DFT results

When thoria (Fm-3m) is calculated with rVV10, the lattice parameter along the a axis is 5.659 Å. In experiments on ThO2 (Fm-3m), a = 5.6 Å.
We ran r²SCAN on NaAlGe (P4/nmm) and found that its lattice parameter along the a axis is 4.143 Å and its cell length c is 7.335 Å. In the lab, it shows a = 4.164, c = 7.427 Å (diffraction).
When LaAl (Cmcm) is calculated with revTPSS, the lattice parameter along the a axis is 9.404 Å, the cell length b is 7.711 Å and the cell length c is 5.697 Å.
We ran HSE06+D3 on Co2Al5 (P6_3/mmc) and found that its lattice parameter along the a axis is 7.476 Å and its cell length c is 7.415 Å. When it is measured, a = 7.656, c = 7.593 Å.
We ran HSEsol on Ba4Ge3S9Cl2 (P6_3) and found that its lattice parameter along the a axis is 9.761 Å and its cell length c is 12.012 Å. Measurements on Ba4Ge3S9Cl2 (P63) find a = 9.82, c = 12.054 Å (hexagonal).
We ran rVV10 on gamma-CuBr (F-43m) and found that its lattice parameter along the a axis is 5.740 Å. In experiments on CuBr (F-43m), a = 5.68 Å (cubic).
When olivine cobalt orthosilicate is calculated with GGA-PBE, the lattice parameter along the a axis is 10.194 Å, the cell length b is 5.993 Å and the cell length c is 4.853 Å. When it is measured, a = 10.302, b = 6.003, c = 4.782 Å (diffraction, on the paper's own axes).
When Ba2BiFeS5 (Pnma) is calculated with B3LYP, the lattice parameter along the a axis is 12.476 Å, the cell length b is 9.020 Å and the cell length c is 9.318 Å. Measurements on it find a = 12.121, b = 8.913, c = 8.837 Å (293 K, diffraction, on the paper's own axes).
When BaCuSeF (P4/nmm) is calculated with GGA-PBEsol, the lattice parameter along the a axis is 4.166 Å and the cell length c is 9.047 Å. Experimentally, it has a = 4.239, c = 9.122 Å.
We ran PBE+U on Sr2CaWO6 (P21/c) and found that its lattice parameter along the a axis is 5.800 Å, its cell length b is 5.935 Å, its cell length c is 10.106 Å and its ∠(a, c) is 125.17 °. Experimentally, Sr2CaWO6 (P21/c) has a = 5.77, b = 5.854 Å (powder X-ray diffraction, on the paper's own axes).
We ran GGA-PBE on B2 YAu and found that its lattice parameter along the a axis is 3.606 Å. Measurements on it find a = 3.559 Å (CsCl type, 298 K).
When CuAs2O4 (P42/mbc) is calculated with AM05, the lattice parameter along the a axis is 9.006 Å and the cell length c is 5.584 Å. Experimentally, it has a = 8.592, c = 5.573 Å (tetragonal trippkeite (schafarzikite type), crystal structure determination).